Computed values

rhombohedral LaHfSbO$_{6}$ in R$\bar{3}$m; r2SCAN+rVV10; heat of formation -2.96 eV/atom
monoclinic Ag$_{2}$SiO$_{5}$ in P2; r2SCAN; heat of formation -1.15 eV/atom
triclinic Cu$_{2}$ZrGeO$_{6}$ in P1; r2SCAN; heat of formation -1.84 eV/atom
monoclinic Cu$_{2}$RhO$_{2}$F in P2/m; r2SCAN; heat of formation -0.93 eV/atom
SrFeSi2O6 in C2/c; r2SCAN+U; heat of formation -2.92 eV/atom
Sr8Ni4O15 in Pmmm; r2SCAN+U; heat of formation -2.25 eV/atom
trigonal In$_{2}$SbSe$_{5}$ in P$\bar{3}$m1; r2SCAN+rVV10; heat of formation -0.45 eV/atom
CuSiO3 in Pmma; r2SCAN+U+rVV10; heat of formation -2.15 eV/atom
hexagonal LuMgFe$_{8}$B$_{2}$ in P6/mmm; r2SCAN; heat of formation -0.10 eV/atom
rhombohedral bismuth oxide in R3; r2SCAN; heat of formation -1.12 eV/atom [experiment: Bi2O3 (P21/c): formation enthalpy = -577 kJ/mol (298 K)]
hexagonal Ni$_{3}$Ga$_{2}$As in P$\bar{6}$m2; r2SCAN; heat of formation -0.35 eV/atom
YZn11 in Pm-3m; r2SCAN; heat of formation -0.23 eV/atom
Ni3PdSb3 in P-3m1; r2SCAN+rVV10; heat of formation -0.21 eV/atom
tetragonal ferrous chloride in I$\bar{4}$2d; r2SCAN+U+rVV10; heat of formation -1.12 eV/atom [experiment: FeCl2 (R-3m): formation enthalpy = -341.8 kJ/mol (298 K, review of thermochemical data)]
monoclinic GeW$_{2}$O$_{6}$ in Pm; r2SCAN; heat of formation -2.01 eV/atom
orthorhombic W$_{9}$C in Pmn2$_{1}$; r2SCAN; heat of formation 0.03 eV/atom